crystal, space group, theory, remark, spin moment of Cr [μB], measured
CrF2, P2_1/c, r²SCAN, -, 3.09, "ordered moment = 3.96 μB (for Cr, 4.2 K)"
α-Cr, -, r²SCAN+D4, -, 2.46, "ordered moment = 0.59 μB (bcc, for Cr, antiferromagnetic, bulk)"
CrS, C2/c, BEEF-vdW, -, 3.25, "ordered moment = 3.4 μB (monoclinic, for Cr, neutron diffraction)"
Cr2SiO4, Fddd, BLYP, -, 2.60, -
Sr3Cr2O8, R-3m, r²SCAN, -, 0.75, -
AlB2-type CrB2, P6/mmm, optB88-vdW, -, 1.24, "ordered moment = 0.5 μB (hexagonal C32 (AlB2-type), single crystal, for Cr, neutron scattering)"
Cr2GaC, P6_3/mmc, RPBE, -, 0.86, -
Cr5Ge3, I4/mcm, r²SCANh, -, 3.46, -
spinel MgCr2O4, -, PBEsol, -, 2.29, "ordered moment = 2.63 μB (for Cr, 4.2 K)"
perovskite SmCrO3, -, SCAN, 4f moments left out, 2.33, -
Cr2(SO4)3, R-3, AM05, -, 2.35, -
zircon-type YCrO4, -, vdW-DF-cx, -, 0.74, -
K3Cr2P3S12, P2_1/c, vdW-DF3-opt2, it relaxed far from the starting structure, 2.61, -
Cr5B3, I4/mcm, HSE06, -, 2.32, -
A15 Cr3Ga, -, optB86b-vdW, -, 0.00, -
spinel HgCr2S4, -, rVV10, -, 2.69, "ordered moment = 2.71 μB (for Cr, 4.2 K)"